Computed values

tetragonal intermetallic Ti4WRu3 [P4/mmm, No. 123]; DFT-PBEsol; bulk modulus: 226 GPa
orthorhombic Ga2S3 (gallium sesquisulfide) [Imm2, No. 44]; DFT-PBEsol (remark: without LO-TO splitting); highest optical phonon frequency at Γ: 393 cm-1 [experiment: Ga2S3 (Cc): highest zone-centre phonon 411 cm⁻¹ (powder, infrared spectroscopy)]
orthorhombic indium aluminum phosphide (In3AlP4) [Pmm2, No. 25]; DFT-r2SCAN; atomic volume: 24.3 Å3/atom
trigonal titanium arsenide (Ti6As) [P-31m, No. 162]; MS0; formation energy per atom: -0.12 eV per atom
InAl3Sb4 [Cm]; DFT (LDA); atomic volume: 30.0 Å3/atom
tetragonal intermetallic Y3Au2In [P4/mmm, No. 123], biaxially strained by -1% in the (100) plane; DFT-HSE06 (remark: without LO-TO splitting); highest optical phonon frequency at Γ: 173 cm-1
hexagonal intermetallic TiRu7 [P-6m2, No. 187]; DFT-r2SCAN; ρ: 11.38 g/cm3; average nearest-neighbor distance ⟨dNN⟩: 2.644 angstrom; length of lattice vector a: 2.721 angstrom; c lattice constant: 17.20 angstrom; mean bond length between the Ti site and its 12 nearest neighbours: 2.728 angstrom
AgSnSeF [P4/nmm]; DFT (LDA) (remark: doubtful: it includes the strain energy of another functional's geometry); formation energy per atom: -0.97 eV per atom
rhombohedral magnesium indium gallium oxide (Mg2In3GaO8) [R-3m, No. 166]; DFT-r2SCAN; atomic volume: 12.2 Å3/atom
Mg3ZnSeTe3 [R3m]; r2SCAN+D3(BJ)-ATM; formation energy per atom: -1.00 eV per atom
ZrAgZn [P-6m2]; DFT-HSE06; atomic volume: 18.0 Å3/atom
cubic intermetallic MgHfCoGa [F-43m, No. 216]; SevenNet-l3i5 (machine-learned potential); formation energy per atom: -0.24 eV per atom
Al2S3 [Imm2]; PET-OMAD-S (machine-learned potential); atomic volume: 21.3 Å3/atom
orthorhombic SnGe2SiO8 [Cmmm, No. 65]; PET-OMAD-S (machine-learned potential) (remark: without LO-TO splitting); highest optical phonon frequency at Γ: 828 cm-1
trigonal GaB2As2Sb [P3m1, No. 156]; r2SCAN+rVV10; atomic volume: 18.0 Å3/atom
orthorhombic intermetallic AgTaWMo [Pmmm, No. 47]; DFT-PBEsol; lowest q = 0 optical phonon frequency ν_opt (minus sign if imaginary): 89.13 cm-1; electron-phonon interaction constant lambda: 0.725; mean free path le of conduction electrons at 300 K: 3.827 nm